First-principles data

KZnAs (potassium zinc arsenide) (space group P-6m2) was studied in r2SCAN+rVV10, where its volume equals 25.9 Å³/atom. Measurements on KZnAs (P63/mmc) find a volume of 26.43 Å³/atom (diffraction).
C28H32Br2CuN8O2 (space group P-1) was studied in r2SCAN+rVV10, where its elastic constant (C24) equals 2.4 GPa, its elastic constant (C25) equals 0.4 GPa, its elastic constant (C26) equals -0.3 GPa, its elastic constant (C34) equals 7.6 GPa, its elastic constant (C35) equals 3.1 GPa and its elastic constant (C36) equals -1.1 GPa.
Within DFT-r2SCAN, Gd2Ti4O11 (space group C2/c) is found to have a bulk modulus of 154 GPa.
Within DFT-r2SCAN, Zr6Ir7Al16 intermetallic (space group Fm-3m) is found to have a bulk modulus of 170 GPa.